First-principles data

crystal & symmetry & case & theory & result & measured \\
\hline
antiperovskite Ca3SnO & Pm-3m, no. 221 & biaxially strained by +0.75% in the (111) plane & DFT-r2SCAN & volume 22.6 Å³/atom & unstrained Ca3SnO (Pm-3m): volume 22.59 Å³/atom (diffraction) \\
KNaAg2Te2 & P-3m1, no. 164 & - & DFT-r2SCAN & volume 28.6 Å³/atom & - \\
LaNiGe & P-6m2, no. 187 & - & DFT-PBEsol & θ_D from elastic constants 213.7 K & - \\
B3PAsSb & P3m1 & - & PET-OMAD-S (machine-learned potential) & arithmetic mean of the Voigt and Reuss shear moduli 96.46 GPa; Young's modulus (Voigt–Reuss–Hill average) 231.9 GPa; elastic constant C11 267.9 GPa; elastic constant C12 65.70 GPa; elastic constant C13 50.92 GPa; elastic constant C33 297.3 GPa & - \\
HfCoNiSi3 & R3m, no. 160 & 6 GPa & PET-OMat-S (machine-learned potential) & volume 14.1 Å³/atom & - \\
Cd3ZnO4 & P-43m, no. 215 & - & DFT-HSE06 & enthalpy of formation -1.13 eV atom⁻¹ & - \\
ScInAlN3 & P3m1, no. 156 & under uniaxial strain of -1.5% in the [1-100] direction & PET-MAD-S 1.6 (machine-learned potential) & orientation-averaged phonon thermal conductivity at room temperature 9.624 W/(m·K); κ_lat ⊥ c at room temperature 9.720 W/(m·K); lattice thermal conductivity in the c direction at room temperature 9.430 W/(m·K); average κ_L at room temperature (isotopically pure) 9.631 W/(m·K) & - \\
Ti2VSi3 & Amm2, no. 38 & 12 GPa & mBEEF & calculated bandgap energy 0.00 eV & - \\
Ba2La2O2Se3 & C2/m, no. 12 & - & TM & volume 27.2 Å³/atom & - \\
Cs2Al2P2S & C2/m, no. 12 & - & PET-OMat-S (machine-learned potential) & arithmetic mean of the Voigt and Reuss shear moduli 16.96 GPa; Young's modulus (Voigt–Reuss–Hill average) 41.69 GPa; Hill-averaged Poisson ratio 0.229; polycrystalline longitudinal sound velocity 3.752 km/s; transverse acoustic velocity v_T in polycrystalline form 2.224 km/s; θ_D from elastic constants 239.7 K & - \\
thorium nitride fluoride (ThNF) & R-3m, no. 166 & biaxially strained by +1.5% in the (0001) plane & DFT-HSE06 & calculated lowest direct bandgap 3.293 eV; strain energy 5.912 meV atom⁻¹; mean in-plane stress σ_∥ (positive = tensile) 3.943 GPa & unstrained ThNF (R-3m): band gap 3.0 eV (approximate experimental value) \\
Nb3WO6 & R3 & - & HSE12 & calculated bandgap energy 0.00 eV & - \\